{"compound": "ordered Ga₀.₅Al₀.₅N", "space_group": "P3m1", "system": "-3% biaxial strain in the (0001) plane", "method": "DFT-PBEsol", "remark": "without LO-TO splitting", "highest zone-center phonon frequency [cm-1]": 728}
{"compound": "InN", "space_group": "F-43m", "system": "+2% uniaxial strain along [111], other dimensions held", "measured": "InN (F-43m): highest zone-centre phonon 457 cm⁻¹ (film, Raman scattering)", "method": "PET-OMat-S (machine-learned potential)", "remark": "without LO-TO splitting", "highest zone-center phonon frequency [cm-1]": 423}
{"compound": "B3 aluminium phosphide", "system": "+2.4% biaxial strain in the (110) plane", "measured": "unstrained AlP (zincblende, F-43m): zone-centre TO phonon 54.62 meV (300 K)", "method": "PET-MAD-S 1.6 (machine-learned potential)", "remark": "without LO-TO splitting", "highest zone-center phonon frequency [cm-1]": 421}
{"compound": "WO3", "space_group": "Pm-3m", "system": "+1% biaxial strain in the (001) plane, other dimensions held", "method": "DFT-PBEsol", "remark": "without LO-TO splitting", "highest zone-center phonon frequency [cm-1]": 555}
{"compound": "Si (silicon)", "space_group": "C2/m", "system": "+2.4% uniaxial strain along [100]", "measured": "unstrained Si (diamond cubic, Fd-3m): highest zone-centre phonon 520 cm⁻¹ (single crystal, micro-Raman)", "method": "GFN1-xTB (tight binding)", "remark": "without LO-TO splitting", "highest zone-center phonon frequency [cm-1]": 460}
{"compound": "Ca₃Ga", "space_group": "Fm3̄m", "method": "DFT-PBEsol", "remark": "without LO-TO splitting", "highest zone-center phonon frequency [cm-1]": 191}
{"compound": "Al₃PAsSb", "space_group": "P3m1", "method": "DFT-r2SCAN", "remark": "without LO-TO splitting", "highest zone-center phonon frequency [cm-1]": 423}
{"compound": "RhIr₃O₈", "space_group": "Cmmm", "method": "MACE-MPA-0 (machine-learned potential)", "remark": "without LO-TO splitting", "highest zone-center phonon frequency [cm-1]": 649}
{"compound": "PtGe₃SeSTe₂", "space_group": "Pm", "method": "PET-OMat-S (machine-learned potential)", "remark": "without LO-TO splitting", "highest zone-center phonon frequency [cm-1]": 234}
{"compound": "TiWSiGe", "space_group": "Pmm2", "method": "PET-OMAD-S (machine-learned potential)", "remark": "without LO-TO splitting", "highest zone-center phonon frequency [cm-1]": 402}
{"compound": "ordered Cd₀.₅Zn₀.₅S₀.₅Se₀.₅", "space_group": "R3m", "system": "-1% biaxial strain in the (0001) plane", "method": "Stillinger-Weber (force field)", "remark": "without LO-TO splitting", "highest zone-center phonon frequency [cm-1]": 431}
{"compound": "MgCdCu2O4", "space_group": "Pm", "method": "PET-OMat-S (machine-learned potential)", "remark": "without LO-TO splitting", "highest zone-center phonon frequency [cm-1]": 516}
{"compound": "HgMgSe2", "space_group": "P3m1", "system": "at 1 GPa", "method": "DFT-PBE", "remark": "without LO-TO splitting", "highest zone-center phonon frequency [cm-1]": 266}
{"compound": "GaBAs₂", "space_group": "R3m", "method": "PBE+D3", "remark": "without LO-TO splitting", "highest zone-center phonon frequency [cm-1]": 633}
{"compound": "FeCoPd", "space_group": "I4mm", "method": "EAM (force field)", "remark": "without LO-TO splitting", "highest zone-center phonon frequency [cm-1]": 259}
{"compound": "BaZnGeSb2", "space_group": "P-6m2", "method": "PET-MAD-S 1.6 (machine-learned potential)", "remark": "without LO-TO splitting", "highest zone-center phonon frequency [cm-1]": 201}
{"compound": "ordered Ge₀.₅Sn₀.₅PbC", "space_group": "P3m1", "method": "PET-MAD-S 1.6 (machine-learned potential)", "remark": "without LO-TO splitting", "highest zone-center phonon frequency [cm-1]": 540}
{"compound": "AgCuPdAl", "space_group": "F4̄3m", "method": "DFT-PBEsol", "remark": "without LO-TO splitting", "highest zone-center phonon frequency [cm-1]": 258}
{"compound": "La₂NiVO₆", "space_group": "P4/mmm", "method": "MACE-MPA-0 (machine-learned potential)", "remark": "without LO-TO splitting", "highest zone-center phonon frequency [cm-1]": 631}
{"compound": "ordered Si₀.₅Ge₀.₅", "space_group": "F4̄3m", "system": "on the lattice of SiSn", "measured": "Si0.5Ge0.5 (diamond-type random alloy, Fd-3m): highest zone-centre phonon 490 cm⁻¹ (film, 300 K, Raman scattering)", "method": "AM05", "remark": "without LO-TO splitting", "highest zone-center phonon frequency [cm-1]": 306}
{"compound": "HfTa₂C₃", "space_group": "Immm", "method": "DFT (LDA)", "remark": "without LO-TO splitting", "highest zone-center phonon frequency [cm-1]": 663}
{"compound": "Mg₄As₂O₉", "space_group": "P3̄c1", "method": "DFT-PBE", "remark": "without LO-TO splitting", "highest zone-center phonon frequency [cm-1]": 720}
{"compound": "CaF2-type PtGa₂", "method": "DFT-PBE", "remark": "without LO-TO splitting", "highest zone-center phonon frequency [cm-1]": 161}
{"compound": "LuYO₃", "space_group": "P3m1", "method": "DFT-PBE", "remark": "without LO-TO splitting", "highest zone-center phonon frequency [cm-1]": 503}
{"compound": "Cd₂PI", "space_group": "P3m1", "system": "-1.6% biaxial strain in the (0001) plane", "method": "rev-vdW-DF2", "remark": "without LO-TO splitting", "highest zone-center phonon frequency [cm-1]": 291}
{"compound": "TiCo", "space_group": "Pm3̄m", "system": "-4.5% biaxial strain in the (001) plane, other dimensions held", "method": "MEAM (force field)", "remark": "not the ground state; without LO-TO splitting", "highest zone-center phonon frequency [cm-1]": 322}
{"compound": "GeSiN₂O", "space_group": "Cc", "method": "DFT-PBEsol", "remark": "without LO-TO splitting", "highest zone-center phonon frequency [cm-1]": 982}
{"compound": "ordered AlP₀.₅As₀.₅", "space_group": "R3m", "system": "on the lattice of Ga2PAs", "method": "PET-OMat-S+D3(BJ) (machine-learned potential)", "remark": "without LO-TO splitting", "highest zone-center phonon frequency [cm-1]": 423}
{"compound": "rock-salt titanium monocarbide", "space_group": "Fm3̄m", "system": "+1% biaxial strain in the (111) plane", "method": "PET-OMat-S (machine-learned potential)", "remark": "without LO-TO splitting", "highest zone-center phonon frequency [cm-1]": 454}
{"compound": "TiIrSi2", "space_group": "Pmmm", "method": "PET-OMat-S (machine-learned potential)", "remark": "without LO-TO splitting", "highest zone-center phonon frequency [cm-1]": 385}
{"compound": "Sn3Si5", "space_group": "Pmm2", "method": "PET-OMat-S (machine-learned potential)", "remark": "without LO-TO splitting", "highest zone-center phonon frequency [cm-1]": 426}
{"compound": "RuNiSi", "space_group": "F-43m", "method": "DFT (LDA)", "remark": "without LO-TO splitting", "highest zone-center phonon frequency [cm-1]": 296}